Computed values

trigonal Al1 As2 Ga2 P1 (P3m1), uniaxial strain ε = +2.4% along [0001]
functional: DFT-PBE
mean transverse strain: -0.402 %

hexagonal diamond elemental tin (P63/mmc)
functional: DFT-PBE
volume: 36.7 Å³/atom
experiment: Sn (I41/amd): volume = 27.05 Å³/atom (diffraction)

monoclinic titanium(IV) bromide (C2/c), ε_biax = -2.4% in the (001) plane
functional: DFT-PBE
theoretical band gap: 1.51 eV

zinc-blende gallium mononitride, uniaxial strain ε = +3% along [111]
functional: DFT-PBE
static dielectric constant: 11.6
experiment: unstrained GaN (zincblende, F-43m): static permittivity = 9.4 (300 K)

orthorhombic Ag3 Cu3 Sn2 (Pmm2), ε_biax = -1% in the (001) plane
functional: DFT-PBEsol
remark: doubtful: the k-mesh, or the interpolation on it, may be too coarse
density of states within about 0.2 eV of the Fermi level: 0.271 states/eV per atom

rhombohedral Hf1 N5 Zr4 (R-3m), uniaxial strain ε = +3% along [0001]
functional: optB88-vdW
density of states within about 0.2 eV of the Fermi level: 0.345 states/eV per atom
uniaxial stress, positive in tension: 9.221 GPa

cubic perovskite yttrium monoaluminate (Pm-3m), at 2 GPa
functional: DFT-PBE
remark: doubtful: it includes the strain energy of another functional's geometry
enthalpy relative to the R-3c structure: 102.2 meV/atom

Nb2O5 (Cmmm)
functional: SevenNet-l3i5 (machine-learned potential)
volume: 14.4 Å³/atom
experiment: Nb2O5 (C2/c): volume = 11.91 Å³/atom (diffraction)

CsCl-type NiGa
functional: DFT-r2SCAN
remark: doubtful
elastic constant C11: 199.8 GPa
Poisson's ratio (Hill average): 0.370

Cd2Zn5O7 (R3m)
functional: vdW-DF-cx
remark: doubtful: the gap is so narrow that the bands may be crossed or inverted
theoretical band gap: 0.09 eV

Ga1 In1 S2, two-dimensional structure, ε_yy = +3%, other strain components zero, y in-plane and ⊥ shortest lattice vector
functional: PBE0@PBE
theoretical smallest direct gap: 3.328 eV

hexagonal diamond elemental silicon, uniaxial strain ε = +1.6% along [0001]
functional: DFT-PBEsol
lowest optical phonon at the zone centre (negative if imaginary): 101.1 cm⁻¹

AuPF4 (Cmmm)
functional: PET-MAD-S 1.6+D3(BJ) (machine-learned potential)
formation energy: -1.33 eV/atom

In2 Se1 Te1, two-dimensional structure, biaxial in-plane strain ε = +1%
functional: DFT-PBE
energy relative to the unstrained cell: 1.278 meV/atom
mean in-plane stress, positive in tension: 0.529 N/m

orthorhombic Ag3 Au1 Cu2 Sn2 (Amm2), ε_biax = -2.25% in the (001) plane
functional: DFT-PBE
remark: doubtful
energy relative to the unstrained cell: 4.304 meV/atom

tetragonal Ba2 O6 Sn1 Ti1 (P4/mmm), biaxially strained by +1% in the (110) plane, cell otherwise fixed
functional: PET-OMat-S (machine-learned potential)
energy relative to the unstrained cell: 3.026 meV/atom
mean in-plane stress, positive in tension: 3.393 GPa

gallium monosulfide, two-dimensional structure
functional: DFT-PBE
lowest optical phonon at the zone centre (negative if imaginary): 67.74 cm⁻¹

tetragonal Au2 Ca2 Pb1 (P4/mbm)
functional: DFT-PBE
theoretical band gap: 0.00 eV

tetragonal Ga2 P1 Sb1 (P-4m2), keeping the In2PSb lattice
functional: PBE0
remark: doubtful: the run may have ended in a false, metastable or unconverged electronic or spin state
theoretical band gap: 0.56 eV

Zn2STe (P-4m2), -3% biaxial strain in the (001) plane, other dimensions held
functional: DFT-PBE
mean distance to the nearest neighbour: 2.420 Å
shortest distance from Zn to its first shell of neighbours: 2.367 Å
longest distance from Zn to its first shell of neighbours: 2.580 Å

3C-carborundum (F-43m)
functional: PET-OMat-S (machine-learned potential)
volume: 10.5 Å³/atom
experiment: volume = 10.35 Å³/atom (diffraction)

fluorite TiO2 (Fm-3m)
functional: MS2
volume: 9.2 Å³/atom
experiment: TiO2 (P42/mnm): volume = 10.40 Å³/atom (diffraction)

trigonal As2 Cd2 Eu1 (P-3m1)
functional: DFT-PBE
volume: 25.5 Å³/atom

hexagonal C2 Si1 Zr1 (P63mc)
functional: PET-OMat-S (machine-learned potential)
lowest optical phonon at the zone centre (negative if imaginary): 52.89 cm⁻¹

tetragonal iron trigallide (P42/mnm), ε_biax = +1% in the (001) plane
functional: DFT-r2SCAN
remark: doubtful
mean electron effective mass: 1.01 m_e

indium(II) sulfide, two-dimensional structure, uniaxially strained in-plane by +0.8%, normal to a shortest lattice vector
functional: DFT-r2SCAN
ionization energy: 6.59 eV

monoclinic Mo1 S2 Se6 W3 (Pm), ε = +3% along [010], all other strain components zero
functional: GFN1-xTB (tight binding)
energy relative to the unstrained cell: 8.362 meV/atom
uniaxial stress, positive in tension: 4.626 GPa

La2TiO5 (Pnma), +1% biaxial strain in the (010) plane
functional: vdW-DF-C09
theoretical smallest direct gap: 3.549 eV

Pb2HfSnO6 (P4/mmm)
functional: HSE06@PBE
theoretical band gap: 3.63 eV

CuPt-ordered InAlP2, at 1 GPa
functional: HSE06@PBE
theoretical smallest direct gap: 2.477 eV
experiment: Al0.5In0.5P (alloy, F-43m): smallest direct gap = 2.69 eV (film, 5 K)

Ge2 Se1 Te1, two-dimensional structure, uniaxially strained in-plane by +2%, normal to a shortest lattice vector
functional: r2SCAN+rVV10
lattice constant a: 4.002 Å
lattice constant b: 4.438 Å
mean distance to the nearest neighbour: 2.612 Å
height between the outermost atoms: 8.756 Å
shortest distance from Te to its first shell of neighbours: 2.763 Å
longest distance from Te to its first shell of neighbours: 3.504 Å

tetragonal Ag1 Se1 Te2 (I4/mmm)
functional: SCAN
remark: doubtful
density of states within about 0.2 eV of the Fermi level: 0.501 states/eV per atom